GGA-PBEsol gives KNbO3 (Pm) a lattice constant a of 3.969 Å, a lattice constant b of 3.969 Å and a lattice constant c of 4.067 Å. In the lab, KNbO3 (Pm) shows a = 4.05, b = 3.992, c = 4.021 Å (nanostructure, on the paper's own axes).
r²SCAN predicts that orthorhombic Y2Se2Te (#71) has a lattice constant a of 4.245 Å, a lattice constant b of 5.645 Å and a lattice constant c of 13.45 Å.
r²SCAN gives Y2WO6 (P42/mnm) a lattice constant a of 4.961 Å and a lattice constant c of 9.924 Å.
r²SCAN gives Pt substituting for Cd in stannite Cu2CdSiTe4 (I-42m) (1 in 4) a lattice constant a of 6.106 Å, a lattice constant c of 11.80 Å, a mean distance from the doped site to its 4 nearest neighbours of 2.631 Å and a change in volume per atom of -1.849 %.
r²SCAN predicts that a Zn dopant on a Pt site in fluorite-type PtAl2 (1 in 8) has a lattice constant a of 5.906 Å, a mean distance from the doped site to its 8 nearest neighbours of 2.591 Å and a change in volume per atom of 0.080 %.
r²SCAN gives a Sc dopant on a Lu site in cubic Lu3Au3Sb4 (#220) (1 in 12) a lattice constant a of 9.780 Å, a mean distance from the doped site to its 12 nearest neighbours of 3.236 Å and a change in volume per atom of -0.370 %.
GGA-PBEsol predicts that rhombohedral Au2SnSb (#160) has a lattice constant a of 4.138 Å, a lattice constant c of 18.68 Å, a density of 11.41 g/cm³, a mean distance to the nearest neighbour of 2.826 Å and a shortest distance between two atoms of 2.804 Å.
r²SCAN gives trigonal Sr2Au3Ga6 (#157) a lattice constant a of 7.875 Å and a lattice constant c of 4.370 Å.